Simulation summary

Calculations on H4SnN2F2 (C2/m) with HSE06@PBE yield a calculated bandgap of 4.58 eV. With DFT-r2SCAN, we obtain for Ga2InAs2Sb (P3m1) (uniaxial strain ε = +2.4% along [1-100]) a calculated bandgap of 0.00 eV. Calculations on VTaO5 (I4mm) with AM05 (remark: doubtful: the gap is so narrow that the bands may be crossed or inverted) yield a calculated bandgap of 0.10 eV. Calculations on R-niobium(V) oxide (C2/m) with HSE06@PBE yield a calculated bandgap of 4.13 eV. When Nb2O5 (amorphous) is measured, the band gap is 3.4 eV. Calculations on Cd4SrBaSb4 (P2/m) (in the BaCaCd4Sb4 lattice) with DFT-r2SCAN yield a calculated bandgap of 0.31 eV. Calculations on Ga2In2Se3Te (P3m1) with DFT (LDA) (remark: doubtful: the gap is so narrow that the bands may be crossed or inverted) yield a calculated bandgap of 0.05 eV. Calculations on In4Se3S (P3m1) with DFT (LDA) yield a calculated bandgap of 0.19 eV. With DFT-PBEsol, we obtain for Pd2GeSi (Pmn2_1) ((001)-plane biaxial strain: +0.75%) a calculated bandgap of 0.00 eV. Calculations on CuPtCo (I4mm) (in the CoNiCu lattice) with DFT-PBE yield a calculated bandgap of 0.00 eV. Calculations on lithium bismuthide (P6_3/mmc) with HSE06@PBE yield a calculated bandgap of 0.83 eV. Measurements on Li3Bi (Fm-3m) find a band gap of 0.7 eV (thermal gap). With DFT (LDA), we obtain for BaSe (Fm-3m) (on the lattice of BaTe) a calculated bandgap of 2.39 eV. Measurements on unstrained BaSe (cubic) find a band gap of 3.6 eV (70 K, direct). Calculations on SnCuAg2 (P3m1) with r²SCAN+rVV10 yield a calculated bandgap of 0.00 eV. Calculations on Pb6NiCo2Mn3 (Cmmm) with DFT-PBEsol yield a calculated bandgap of 0.00 eV. With DFT-PBE, we obtain for paraelectric LiNbO3 (R-3c) (at 16 GPa) a calculated bandgap of 2.64 eV. Experimentally, LiNbO3 (R3c) at ambient pressure has an optical gap of 3.8 eV (single crystal, approximate, absorption edge at 330 nm). With DFT-PBEsol, we obtain for TiZrBa2O6 (Pmm2) (6 GPa) a calculated bandgap of 2.32 eV. In the lab, TiZrBa2O6 (alloy, Pm-3m) at ambient pressure shows a band gap of 3.3 eV (diffuse reflectance). Calculations on Ga2AlPAs2 (P3m1) (+1% biaxial strain in the (0001) plane, other dimensions held) with GW (G₀W₀@PBE) yield a calculated bandgap of 1.31 eV. With GFN1-xTB (tight binding), we obtain for ScB3N4 (Imm2) (in the AlB3N4 lattice) a calculated bandgap of 0.63 eV. With LAK, we obtain for BiSrBa (I4/mmm) a calculated bandgap of 0.00 eV. Calculations on TaHfN2 (P-6m2) (in the HfWN2 lattice) with LAK yield a calculated bandgap of 0.00 eV. Calculations on AlScN2 (P4/mmm) (uniaxial strain ε = -2% along [100]) with GW (G₀W₀@PBE) yield a calculated bandgap of 1.55 eV. With TASK, we obtain for AlGa3N4 (P-43m) ((110)-plane biaxial strain: +1%) a calculated bandgap of 3.57 eV. Experiment gives AlGa3N4 (alloy, P63mc) a band gap of 3.95 eV (film, 106 nm, 300 K, spectroscopic ellipsometry). With DFT-HSE06, we obtain for Si2GeO6 (C222) (10 GPa) a calculated bandgap of 6.79 eV. With HSE06@PBE, we obtain for ZnCd6STe6 (Cm) ((100)-plane biaxial strain: -0.5%) a calculated bandgap of 1.41 eV. With DFT-HSE06, we obtain for HgCd2S2Se (P3m1) a calculated bandgap of 1.15 eV. Calculations on Zn2Cd4S5Te (P3m1) with HSE03 yield a calculated bandgap of 0.96 eV. With PBEsol+D3(BJ), we obtain for GeSiN2O (P1) (ordered P1 structure with 71% unlike-atom pairs) a calculated bandgap of 3.99 eV. Calculations on GaCuSSe (Cc) with DFT-HSE06 yield a calculated bandgap of 1.67 eV. In experiments on GaCuSSe (I-42d), the optical gap is 1.92 eV (temperature not clearly stated, probably 77 K, absorption). Calculations on zinc-blende aluminum phosphide (F-43m) (in the GaP lattice) with PBE+SOC yield a calculated bandgap of 1.61 eV. In experiments on unstrained AlP (zincblende, F-43m), the band gap is 2.45 eV (298 K, indirect). Calculations on AlBNP (P3m1) (in the AlBNAs lattice) with DFT-HSE06 yield a calculated bandgap of 1.92 eV. With r²SCAN+SOC, we obtain for a two-dimensional structure of gallium(II) sulfide (biaxial strain ε_∥ = +1.2%) a calculated bandgap of 2.60 eV. Calculations on L11 PtCo (collinear AFM, moments changing sign from one (11-20) plane to the next) with DFT-PBE yield a calculated bandgap of 0.00 eV. Experiment gives PtCo (P4/mmm) a band gap of 0 eV (metallic, no gap). With HSEsol, we obtain for epsilon-iron monosilicide (+1.6% biaxial (001) strain at constant perpendicular cell length) (remark: doubtful: the k-points may have missed a band edge, or a crossing of bands) a calculated bandgap of 1.42 eV. When unstrained FeSi (P213) is measured, the band gap is 0.06 eV (electrical transport).